Calculated properties

Ni3 Se2 Te2 V1 in No. 35
functional: r2SCAN meta-GGA
shortest V–Se distance: 2.34 Å
shortest Ni–Se distance: 2.35 Å
shortest Ni–Te distance: 2.50 Å

Au4 Cu4 Sn1 in No. 87
functional: r2SCAN meta-GGA
mean Bader charge on copper atoms: 0.23 e
mean Bader charge on gold atoms: -0.41 e
mean Bader charge on tin atoms: 0.69 e

Ca6 O8 Ta1 in No. 225
functional: r2SCAN meta-GGA
3d-projected local density of states at the Fermi level per eV per calcium atom: 0.28
5d-projected local density of states at the Fermi level per eV per tantalum atom: 2.07
2p-projected local density of states at the Fermi level per eV per oxygen atom: 0.083

Y4RuIr2 in R-3m
functional: r2SCAN meta-GGA
bulk resistivity times mean free path along the axis where the product is largest: 25.3 ×10⁻¹⁶ Ω m²

Gd1 Lu1 S3 in No. 63
functional: r2SCAN meta-GGA
EFG tensor eigenvalue V_zz for Gd: -10.6 ×10²¹ V/m²
Gd quadrupolar asymmetry parameter η_Q: 0.93
Gd NQCC (absolute value): 326 MHz
highest Gd NQR frequency: 185 MHz
EFG tensor eigenvalue V_zz for Lu: -7.04 ×10²¹ V/m²
Lu quadrupolar asymmetry parameter η_Q: 0.29

Ga3 Mn2 Ti1 in No. 65
functional: r2SCAN meta-GGA
second-order elastic constant C44: 82.8 GPa
second-order elastic constant C55: 92.4 GPa
second-order elastic constant C66: 68.5 GPa

Ni1 S2 Se1 Y4 in No. 10
functional: r2SCAN meta-GGA
mean imaginary dielectric constant ε₂ due to interband transitions at wavelengths of 800 to 2500 nm: 20

As1 Bi1 Sr2 Zn1 in No. 11
functional: r2SCAN+rVV10
m_e*: 0.48 m0

Ca2 Ho1 O6 Ta1 in No. 14
functional: r2SCAN meta-GGA
bulk-to-shear modulus ratio: 1.81
longitudinal speed of sound: 6.38 km/s
transverse sound velocity: 3.60 km/s
Debye sound velocity v_D: 4.01 km/s
Debye temperature θ_D: 507 K
κ_L,min: 1.4 W/m-K

Au1 H1 Pu1 Sb1 in No. 129
functional: r2SCAN meta-GGA
shortest Pu–H distance: 2.46 Å
shortest Au–Sb distance: 2.81 Å

Mn1 Ni1 O12 V4 in No. 5
functional: r2SCAN+U
atomic volume: 14 A^3/atom

Cu2 Hf1 Zn1 in No. 194
functional: r2SCAN meta-GGA
mean Bader charge on hafnium atoms: 1.64 e
mean Bader charge on copper atoms: -0.77 e
mean Bader charge on zinc atoms: -0.09 e

Tl3TiOF5 in P1
functional: r2SCAN meta-GGA
formation energy: -2.6 eV/atom

Au3 Ca2 Si1 in No. 8
functional: r2SCAN meta-GGA
absorption cross section per unit volume of a small sphere in water from 400 to 700 nm: 19 μm²/μm³
absorption cross section per unit volume of a small sphere in water from 700 to 1350 nm: 5.7 μm²/μm³

B4 Ce1 Ru4 in No. 142
functional: r2SCAN meta-GGA
absorption cross section per unit volume of a small sphere in water from 400 to 700 nm: 10 μm²/μm³
absorption cross section per unit volume of a small sphere in water from 700 to 1350 nm: 2.6 μm²/μm³

Al3 Hf1 Ru1 in No. 221
functional: r2SCAN meta-GGA
imaginary dielectric function ε_2 (interband only) at 0.5 eV: 50
imaginary dielectric function ε_2 (interband only) at 0.75 eV: 39
imaginary dielectric function ε_2 (interband only) at 1 eV: 43
imaginary dielectric function ε_2 (interband only) at 1.25 eV: 25
imaginary dielectric function ε_2 (interband only) at 1.5 eV: 19
imaginary dielectric function ε_2 (interband only) at 2 eV: 20

NiPt in P1
functional: r2SCAN meta-GGA
second-order elastic constant C45: -17.8 GPa
second-order elastic constant C46: -15.7 GPa
second-order elastic constant C56: 2.4 GPa

CrGeTe3 in R-3
functional: r2SCAN+rVV10
Curie temperature: 127 K
magnetic ordering temperature in the mean-field approximation: 224 K
Θ_CW: 224 K
bandwidth of the spin-wave dispersion: 80 meV
stiffness constant D in the magnon dispersion E = Dq²: 102 meV Å²
micromagnetic exchange stiffness: 0.86 pJ/m
measured: Curie temperature = 66 K (by heat capacity, on a single crystal), spin stiffness = 38 meV Å² (give or take 7, a mean over directions, at low temperatures, from magnetisation by Bloch's law, on single crystals)

Rb2AgH3 in Fmmm
functional: r2SCAN+rVV10
calculated E_g^dir: 2.03 eV

Ag2AuZn8 in C2/m
functional: r2SCAN meta-GGA
ħω_p (intraband, unscreened): 6.37 eV
lowest principal unscreened plasma frequency: 5.46 eV
lowest bulk plasmon energy: 10.91 eV
plasmonic figure of merit −ε′/ε″ at 633 nm: 0.68
solar energy absorption of an opaque layer: 23 %
luminous transmittance T_lum for a 10 nm thin film: 15 %

Ta3Mo4 in R-3m
functional: r2SCAN meta-GGA
mean Bader charge on tantalum atoms: 0.55 e
mean Bader charge on molybdenum atoms: -0.42 e

Rb1 S2 in No. 122
functional: r2SCAN+rVV10
occupation n_4p per Rb atom: 6.0
occupied Rb 4p band center relative to the valence band maximum: -10.45 eV
occupation n_3p per S atom: 4.5
occupied S 3p band center relative to the valence band maximum: -2.72 eV

Ge4 Pt1 Rh2 in No. 12
functional: r2SCAN meta-GGA
mean Bader charge on rhodium atoms: -0.49 e
mean Bader charge on platinum atoms: -0.74 e
mean Bader charge on germanium atoms: 0.43 e

CoIn5 in I4/mcm
functional: r2SCAN meta-GGA
density of electronic states at ε_F: 0.48 per eV per atom